First-principles data

barium tritelluride (BaTe3) (P-421m, no. 113) by DFT-PBEsol -> ρ_calc 6.554 g/cm³, average distance from each atom to its closest neighbor 3.124 Å, unit-cell parameter a 7.879 Å, cell length c 4.246 Å, average distance from the Te site to its first coordination shell 2.980 Å [experiment: a = 7.915, c = 4.43 Å]
FePtNi10 (C2/m, no. 12) by DFT-r2SCAN -> ρ_calc 10.43 g/cm³, average distance from each atom to its closest neighbor 2.466 Å, unit-cell parameter a 7.105 Å, b 7.098 Å, cell length c 5.581 Å, conventional unit cell angle β 108.6 deg
MgCdO2 (R3m, no. 160) by DFT-r2SCAN -> ρ_calc 4.997 g/cm³, average distance from each atom to its closest neighbor 2.022 Å, unit-cell parameter a 3.373 Å, cell length c 17.07 Å, minimum distance from Cd to any other atom 2.175 Å
RbRhTe2 (R-3m, no. 166) by DFT-r2SCAN -> ρ_calc 6.234 g/cm³, average distance from each atom to its closest neighbor 2.935 Å, unit-cell parameter a 4.131 Å, cell length c 23.98 Å, mean distance between the tellurium site and the 3 closest atoms 2.709 Å